DFT results

Q: What does DFT-PBE give for GeSi5C6 (space group Cm) (remark: doubtful: it includes the strain energy of another functional's geometry)?
A: The formation enthalpy is -0.1 eV atom⁻¹.

Q: What does PET-OMAD-S (machine-learned potential) give for ordered CdSe0.2Te0.8 (space group R3m, rhombohedral)?
A: The average volume per atom is 33 Å3/atom.

Q: What does revTPSS give for SnSi7C8 (space group R3m)?
A: The CBM effective mass is 0.45 m_e.

Q: What does DFT-PBEsol give for ordered Sn0.25Ge0.75S (space group Cmmm, orthorhombic)?
A: The average volume per atom is 21 Å3/atom.

Task: estimate the SevenNet-0 (machine-learned potential) result for La6CdInC2 (space group P4/mmm, tetragonal).
Answer: formation enthalpy -0.3 eV atom⁻¹

Q: What does PBE+U give for FeCo2WO6 (space group P1, triclinic)?
A: The net spin moment is 1.0 μB/atom.

Task: estimate the DFT-PBEsol result for ordered InAl0.5Ga0.5O3 (space group Cm, monoclinic) (+1.6% biaxial strain in the (001) plane, other dimensions held).
Answer: mean NN distance 1.934 angstrom, d_min(Ga–first shell) 1.844 angstrom and distance from gallium to the furthest atom in its first coordination sphere 1.918 angstrom

Task: estimate the DFT (LDA) result for Na2HgO2 (space group I4/mmm, tetragonal) (+1.6% biaxial strain in the (001) plane).
Answer: CBM effective mass 0.61 m_e

Q: What does DFT-PBE give for ordered Ge0.5Si0.5S2 (space group I-4, tetragonal) (+3% uniaxial strain along [001], other dimensions held)?
A: The mean NN distance is 2.176 angstrom, the d_min(Si–first shell) is 2.157 angstrom and the distance from silicon to the furthest atom in its first coordination sphere is 2.157 angstrom.

Task: estimate the MEAM (force field) result for CoCu (space group C2/m) (+0.8% uniaxial strain along [100]).
Answer: strain energy per atom 0.427 meV/atom and uniaxial stress (tension positive) 1.469 GPa

Task: estimate the DFT-PBE result for a free-standing 2D crystal of TiSnSSe3 (+2% uniaxial strain along a shortest lattice vector, other dimensions held).
Answer: mean NN distance 2.546 angstrom, geometric thickness (center to center of the outermost atoms) 3.091 angstrom, d_min(Sn–first shell) 2.649 angstrom and distance from tin to the furthest atom in its first coordination sphere 2.873 angstrom

Task: estimate the MACE-MPA-0 (machine-learned potential) result for Ga5As3Sb2 (space group Cm) (-3.6% biaxial strain in the (001) plane, other dimensions held).
Answer: strain energy per atom 28.41 meV/atom and ⟨σ_∥⟩ (tension positive) -5.345 GPa

Task: estimate the DFT (LDA) result for PtCo3SnS2 (space group R-3m, rhombohedral).
Answer: computed band gap 0.0 eV

Q: What does PET-MAD-S 1.6+D3(BJ) (machine-learned potential) give for AgH4GaO4 (space group P2/m, monoclinic) (at 3 GPa)?
A: The average volume per atom is 8 Å3/atom.

Task: estimate the PBE+D3(BJ) result for ZrSn4S10 (space group P-3m1, trigonal) (+1.6% biaxial strain in the (0001) plane).
Answer: average volume per atom 23 Å3/atom

Q: What does SevenNet-l3i5 (machine-learned potential) give for ordered Ba0.5Sr0.5ZrO3 (space group Pmm2, orthorhombic)?
A: The G_Hill is 73.61 GPa, the Young's modulus (Voigt–Reuss–Hill average) is 188.0 GPa, the ν_VRH is 0.277, the longitudinal wave velocity of the polycrystalline aggregate is 6.576 km s⁻¹, the polycrystalline shear wave velocity is 3.651 km s⁻¹ and the Debye temperature from elastic constants is 489.4 K.

Task: estimate the DFT-HSE06 result for a free-standing 2D crystal of WSSe (+1.5% uniaxial strain along a shortest lattice vector).
Answer: computed smallest direct gap 2.243 eV

Q: What does SCAN give for Ge3Si3N8 (space group Pm) (+1.5% biaxial strain in the (001) plane, other dimensions held)?
A: The hole effective mass (harmonic mean over directions) is 1.208 m_e.

Q: What does MACE-MPA-0 (machine-learned potential) give for PdCoGe (space group P63/mmc) (remark: not the ground state)?
A: The formation enthalpy is -0.1 eV atom⁻¹.

Q: What does DFT-r2SCAN give for Nb3AsP2 (space group C2, monoclinic) (+1.6% biaxial strain in the (001) plane)?
A: The strain energy per atom is 10.12 meV/atom and the ⟨σ_∥⟩ (tension positive) is 6.179 GPa.

Task: estimate the MACE-MPA-0 (machine-learned potential) result for GaN.
Answer: formation enthalpy -0.5 eV atom⁻¹
In experiments on GaN (P63mc), the formation enthalpy is -37.7 kcal/mol (standard heat of formation extracted from N2 equilibrium pressure curve, equilibrium N2 pressure).

Q: What does r²SCAN+D3(BJ) give for Ga3AlN4 (space group P-43m) (+1% biaxial strain in the (001) plane)?
A: The strain energy per atom is 1.598 meV/atom and the ⟨σ_∥⟩ (tension positive) is 2.598 GPa.

Task: estimate the revPBE result for Cu.
Answer: average volume per atom 12 Å3/atom
Measurements on it find a volume of 11.81 Å³/atom (diffraction).

Q: What does PET-OMAD-S (machine-learned potential) give for Lu2In3Zn3 (space group Pmm2)?
A: The G_Hill is 25.98 GPa and the Young's modulus (Voigt–Reuss–Hill average) is 69.03 GPa.